Calculated properties

1. CaIn (space group Pm-3m): r2SCAN+rVV10 volume per atom 27.8 Å3/atom
2. MgP2 (space group Pna21): r²SCAN volume per atom 23.1 Å3/atom
3. Y4ZrN5 (space group C2/m): r²SCAN volume per atom 14.0 Å3/atom
4. Ag2BeSiTe4 (space group I-4): r²SCAN volume per atom 28.1 Å3/atom
5. hexagonal YGaO3 (space group P63cm): r²SCAN volume per atom 12.3 Å3/atom
6. As2Te2Se (space group R-3m): r2SCAN+D4 volume per atom 26.8 Å3/atom
7. cadmium metagermanate (space group C2/c): HSE volume per atom 13.2 Å3/atom; vs measured: volume = 13.41 Å³/atom (diffraction)
8. MoIr2 (space group Immm): r²SCAN volume per atom 14.6 Å3/atom
9. Na2AuSn3 (space group P63/mmc): r²SCAN volume per atom 25.6 Å3/atom
10. V2MnB2 (space group P4/mbm): r²SCAN volume per atom 9.2 Å3/atom
11. La3Rh7Pd2 (space group R-3m): r²SCAN volume per atom 18.2 Å3/atom
12. In2Sn3S7 (space group P21/m): r2SCANh volume per atom 23.1 Å3/atom